ordered GaSe0.5S0.5(0001) (P3m1) by r2SCAN+rVV10 (remark: from the mean of two unlike faces) -> semilocal electron affinity 4.08 eV, semilocal ionisation energy 5.26 eV
strontium metaniobate (SrNb2O6) (Fm-3m), (311) facet by r2SCAN+rVV10 (remark: the crystal distorts in a learned potential) -> semilocal electron affinity 4.96 eV, semilocal ionisation energy 6.89 eV
Sr3Ga4O9 (P-1), (100) surface by r2SCAN+rVV10 -> semilocal electron affinity 2.01 eV, semilocal ionisation energy 5.57 eV
RbAu(SeO4)2 (C2/m), (10-1) surface by r2SCAN+rVV10 -> semilocal electron affinity 6.18 eV, semilocal ionisation energy 7.99 eV
langasite-type La3Ga5SnO14(10-10) by r2SCAN+rVV10 (remark: from the mean of two faces 0.9 eV apart; about 1.0 eV less on a face of like energy; a learned potential puts a cut that couldn't be used 0.20 J/m² lower) -> semilocal electron affinity 3.44 eV, semilocal ionisation energy 7.54 eV
BaCa2MgSi2O8 (P-3), (0001) surface by r2SCAN (remark: about 1.7 eV less on a face of like energy) -> semilocal electron affinity 0.11 eV, semilocal ionisation energy 6.13 eV
AgGa3P2Te2(001) (P-4m2) by r2SCAN+rVV10 -> semilocal electron affinity 3.51 eV, semilocal ionisation energy 3.99 eV
Hf2ZrN4 (Cmcm), (001) surface by r2SCAN+rVV10 (remark: about 1.1 eV less on a face of like energy) -> semilocal electron affinity 4.93 eV, semilocal ionisation energy 5.13 eV
Bi2OS2 (P4/nmm), (001) surface by r2SCAN+rVV10 -> semilocal electron affinity 4.43 eV, semilocal ionisation energy 5.53 eV
Sn3WO6(001) (C2/c) by r2SCAN -> semilocal electron affinity 3.89 eV, semilocal ionisation energy 6.23 eV
AgCd3GaS5(021) (P1) by r2SCAN+rVV10 (remark: a learned potential puts a cut that couldn't be used 0.07 J/m² lower) -> semilocal electron affinity 4.70 eV, semilocal ionisation energy 6.14 eV
NbO(AsO4) (P4/n), (001) facet by r2SCAN+rVV10 -> semilocal electron affinity 6.01 eV, semilocal ionisation energy 9.57 eV
perovskite YGaO3(100) (Pnma) by r2SCAN (remark: about 0.7 eV less on a face of like energy) -> semilocal electron affinity 2.22 eV, semilocal ionisation energy 7.04 eV
chalcopyrite AgAlSe2 (I-42d), (101) surface by r2SCAN+rVV10 -> semilocal electron affinity 4.15 eV, semilocal ionisation energy 5.93 eV
gold(III) phosphate (AuPO4) (C2/c), (11-1) facet by r2SCAN+rVV10 -> semilocal electron affinity 5.75 eV, semilocal ionisation energy 8.07 eV
monoclinic double perovskite Lu2NiMnO6(111) by r2SCAN+U+rVV10 -> semilocal electron affinity 4.60 eV, semilocal ionisation energy 6.77 eV
Bi2MgTe4(0001) (R-3m) by r2SCAN+rVV10 -> semilocal electron affinity 4.09 eV, semilocal ionisation energy 4.95 eV
cubic caesium silver bismuth chloride(111) by r2SCAN+rVV10 (remark: about 0.7 eV less on a face of like energy) -> semilocal electron affinity 3.37 eV, semilocal ionisation energy 5.49 eV [experiment: Cs2AgBiCl6 (Fm-3m): ionisation energy 6 eV (film, UPS)]
Rb2HgSe2(021) (Pbam) by r2SCAN+rVV10 (remark: about 0.8 eV less on a face of like energy) -> semilocal electron affinity 2.47 eV, semilocal ionisation energy 4.59 eV
CdBe2S3(100) (Fdd2) by r2SCAN+rVV10 -> semilocal electron affinity 2.95 eV, semilocal ionisation energy 6.35 eV
TlLaTe4(001) (P4/nbm) by r2SCAN+rVV10 -> semilocal electron affinity 3.38 eV, semilocal ionisation energy 3.95 eV
AlVO3 (R-3), (01-12) surface by r2SCAN+rVV10 -> semilocal electron affinity 3.87 eV, semilocal ionisation energy 4.20 eV
Ga4SnSb2Te (I-42m), (110) surface by r2SCAN+rVV10 -> semilocal electron affinity 4.20 eV, semilocal ionisation energy 4.64 eV
SrPbO2 (P21/m), (001) surface by r2SCAN+rVV10 -> semilocal electron affinity 2.45 eV, semilocal ionisation energy 4.94 eV
Ba2Bi2O2Te3(20-1) (C2/m) by r2SCAN+rVV10 -> semilocal electron affinity 3.31 eV, semilocal ionisation energy 4.79 eV
NdCrO3 (Pnma), (121) surface by r2SCAN+U+rVV10 (remark: 4f levels left out) -> semilocal electron affinity 2.76 eV, semilocal ionisation energy 5.72 eV
distrontium stannate (Sr2SnO4) (P42/ncm), (001) facet by r2SCAN+rVV10 -> semilocal electron affinity 0.99 eV, semilocal ionisation energy 4.66 eV
Ba2HfO4(001) (I4/mmm) by r2SCAN+rVV10 -> semilocal electron affinity 0.16 eV, semilocal ionisation energy 3.92 eV
beta-BaZr(PO4)2(0001) by r2SCAN+rVV10 (remark: about 2.2 eV more on a face of like energy) -> semilocal electron affinity 0.95 eV, semilocal ionisation energy 5.46 eV
spinel Er2CdS4(100) by r2SCAN+rVV10 (remark: 4f levels left out) -> semilocal electron affinity 4.46 eV, semilocal ionisation energy 6.00 eV
HgGa4As4S(11-20) (R3m) by r2SCAN+rVV10 -> semilocal electron affinity 4.53 eV, semilocal ionisation energy 5.26 eV
SrCa2Sc6O12(01-11) (P-3) by r2SCAN+rVV10 (remark: about 1.9 eV less on a face of like energy; a learned potential puts a cut that couldn't be used 0.46 J/m² lower; the crystal distorts in a learned potential) -> semilocal electron affinity 1.79 eV, semilocal ionisation energy 5.31 eV